Computed values

Sr3Zr2SnO9 in Cmmm | TPSS (remark: doubtful: it includes the strain energy of another functional's geometry) | E_f: -2.99 eV atom⁻¹
hcp lanthanum, (10-10) surface, 15.9 Å thick | DFT-PBEsol (remark: doubtful: the k-mesh, or the interpolation on it, may be too coarse) | mean nearest-neighbour (NN) spacing: 3.473 Å | vertical distance between the film's topmost and bottommost nuclei: 13.92 Å | smallest interatomic separation: 3.421 Å
zincblende SiGe in No. 216 | GFN1-xTB (tight binding) | K0: 76 GPa
cesium monosilicide in No. 142, Cs-site Rb (12-fold site), site fraction 1/16 | DFT-PBEsol | calculated widest band gap in the vicinity of the Fermi level: 1.097 eV | calculated occupied-unoccupied gap: 1.097 eV
boron phosphide, nanosheet | PBE+D4 | mean in-plane stiffness (2D Young's modulus): 139.6 N/m
Fe-Co compound FeCo3 in No. 187, (11-20) surface, 6.1 Å thick | CHGNet 0.3.0 (machine-learned potential) | surface formation energy: 1.72 J/m^2
Sb3Al2GaP2As4 in No. 8 | MACE-MPA-0 (machine-learned potential) | transverse sound velocity vt of the polycrystalline aggregate: 2.090 km s⁻¹ | ΘD (elastic): 239.7 K
Ag4GeCS6 in No. 8, (010) surface, 17.7 Å thick | DFT-PBE | electron affinity (EA): 4.71 eV
high-temperature clinoenstatite (magnesium metasilicate), (001) surface, 9.9 Å thick | PBEsol+D3(BJ) | calculated direct band gap: 2.947 eV; vs experiment: bulk MgSiO3 (enstatite, Pbca): band gap 8.8 eV (300 K, normal-incidence specular reflectance)
nickel(II) sulfide in No. 164, S-site Cl, site fraction 1/18 | DFT-r2SCAN (remark: doubtful: it includes the strain energy of another functional's geometry) | substitution energy: 0.27 eV
Co-Cu-Al compound CoCuAl2 in No. 123, (110) surface, 4.0 Å thick | DFT-PBE | magnetization M: 0.16 μ_B/atom
InGa2Al3Sb6 in C2 | DFT-r2SCAN | directionally averaged hole effective mass (harmonic mean): 0.112 m_e
β-sodium disulfide, neutral S self-interstitial, biaxially strained by +1% in the (0001) plane, supercell of 32 atoms, sodium-rich | DFT-PBEsol | formation energy E_f: 2.24 eV
rocksalt scandium phosphide in No. 225, (001) surface, 15.9 Å thick | BLYP | WF: 4.16 eV
manganese cobalt boride (MnCoB4) in No. 25, (110) surface, 7.1 Å thick | DFT-PBEsol (remark: doubtful) | density of states within about 0.2 eV of the Fermi energy: 0.428 states/eV per atom
In3Al2P5 in Cm, neutral Al vacancy (site 1 of 2), 30-atom cell, from the pure elements | SevenNet-0 (machine-learned potential) | formation energy E_f: 3.60 eV
yttrium calcium selenide (Y2CaSe4) in No. 227 | PET-MAD-S 1.6 (machine-learned potential) | E_f: -2.19 eV atom⁻¹
SbPO4 in P21/m, (010) surface, 7.3 Å film | DFT-PBEsol | surface formation energy: 0.16 J/m^2
Sb4SeTe5 in C2/m | DFT-r2SCAN (remark: doubtful: it includes the strain energy of another functional's geometry) | E_f: -0.16 eV atom⁻¹
InAlPSb in No. 156, (11-20) surface, 4.3 Å thick | DFT-PBE | ionization potential (IP): 5.39 eV
BiSb3Te2Se4, nanosheet | DFT-PBEsol (remark: doubtful) | electron affinity (EA): 5.00 eV
GaAlAsSb in No. 160, Al-site Pb, site fraction 1/7 | PET-OMAD-S (machine-learned potential) | substitution energy: 1.27 eV
gamma-TiCu in No. 129 | DFT-PBE | cell volume per atom: 14.4 Å3/atom; vs experiment: volume 14.22 Å³/atom (diffraction)
YScTa2Ga4As4 in No. 21 | DFT-PBE (remark: doubtful: it includes the strain energy of another functional's geometry) | formation energy referenced to the F222 phases of ScTaGa2As2 and YTaGa2As2: 1.280 meV per atom